Simulation summary

In the lab, H2NiO2 (P-3m1) shows a = 3.12 Å (beta, layered brucite type) and a density of 3.97 g/cm³ (β). rev-vdW-DF2 gives H2NiO2 in P-3m1, trigonal a cell length a of 3.143 Å, a c of 4.445 Å, a crystallographic density D_x of 4.049 g/cm3 and an average nearest-neighbor distance ⟨d_NN⟩ of 1.198 Å.
DFT (PBEsol) gives Nb3V3GaGe in R3 a V/N of 15.0 Å³/atom.
r2SCAN meta-GGA gives ordered Sn0.25Si0.625Ge0.125 in P3m1, trigonal (-0.5% uniaxial strain along [11-20]) an average transverse strain of 0.102 %.
PET-OMat-S (machine-learned potential) gives LiPbTiH6 in F-43m, cubic (+1% biaxial strain in the (001) plane) a V/N of 11.8 Å³/atom.
DFT (PBE) gives a sheet of KBiCl4 a reciprocal of the direction-averaged inverse hole effective mass of 4.590 m_e.
PET-OMat-S (machine-learned potential) predicts that MgFe2B2 in I4/mmm (remark: not the ground state) has a lowest Γ-point phonon frequency excluding acoustic modes (imaginary reported as negative) of 238.2 cm-1.
DFT (PBE) gives HfMo5CN5 in P3m1, trigonal (-0.75% biaxial strain in the (0001) plane) a strain along the (0001) plane normal of 0.392 %.
PBE+D3(BJ) gives sodium tetrachloroindate in C2/m, monoclinic (remark: doubtful) a reciprocal of the direction-averaged inverse hole effective mass of 1.553 m_e.
rev-vdW-DF2 gives NbW2ReS8 in Pmm2, orthorhombic (-0.8% uniaxial strain along [001]) an average electron effective mass of 0.66 m_e.
Experimentally, unstrained SiC (cubic, F-43m) has a smallest direct gap of 6.0 eV (300 K). GLLB-SC predicts that carborundum in P3m1, trigonal (+2.4% biaxial strain in the (10-10) plane) has a calculated smallest valence-to-conduction band gap at the same k-point of 3.913 eV.
DFT (PBE) predicts that YScAlN3 in C2/m (at 6 GPa) has a maximum first-shell bond length around yttrium of 2.478 Å and a (V − V_0)/V_0 of -3.261 %.
PBEsol0 predicts that Cd2HgZnSe4 in Cm, monoclinic has a calculated energy gap of 1.24 eV.
DFT (PBE) gives GaAl2SbAs2 in I-4m2, tetragonal (at 2 GPa) a calculated smallest valence-to-conduction band gap at the same k-point of 0.936 eV.
WC gives Li4Co3OF8 in Cm a net spin moment of 0.56 μB per atom.
r2SCAN meta-GGA gives ordered Sn0.25Si0.75 in P3m1, trigonal (at 1.5 GPa) a V/N of 22.9 Å³/atom.
LAK predicts that LiCdH2 in P4/mmm, tetragonal has a N(E) within ~0.2 eV of E_F of 0.174 states/eV per atom and an average band velocity magnitude at E_F of 8.619 10⁵ m/s.
MACE-MPA-0 (machine-learned potential) predicts that LaYTi2O6 in P4/mmm, tetragonal has an incompressibility of 210 GPa.
In experiments on NiAl (Pm-3m), the volume is 11.96 Å³/atom (diffraction). DFT (PBE) gives beta-nickel monoaluminide a V/N of 12.1 Å³/atom.
When CdSnO3 (R-3) is measured, a = 5.454, c = 14.968 Å (ilmenite). When CdSnO3 (perovskite type, Pnma) is measured, the density is 7.615 g/cm³ (X-ray cell volume). DFT (PBE) gives rhombohedral cadmium metastannate a crystallographic density D_x of 6.810 g/cm3, an average nearest-neighbor distance ⟨d_NN⟩ of 2.119 Å, a cell length a of 5.556 Å, a c of 15.28 Å and a shortest Sn–X distance (X any atom) of 2.083 Å.
As measured, Nb2O5 (orthorhombic, Pbam) has a band gap of 3.5 eV. PBE0@PBE predicts that Nb2O5 in I4/mmm has a calculated smallest valence-to-conduction band gap at the same k-point of 3.572 eV.
DFT-LDA gives Ge3Se2S4 in P-1, triclinic (remark: doubtful: it includes the strain energy of another functional's geometry) a formation energy per atom of -0.29 eV/atom.
DFT (PBE) predicts that ordered Ge0.375Si0.625 in Cm, monoclinic has a calculated energy gap of 0.46 eV.
WC gives Cd4SSeTe2 in P3m1 (+0.75% biaxial strain in the (0001) plane) a strain energy per atom of 0.232 meV per atom and an average in-plane stress (tensile positive) of 0.534 GPa.
DFT (PBE) predicts that Mn3FeSi4 in R3, rhombohedral (+2% uniaxial strain along [0001]) has an average transverse strain of -0.442 %.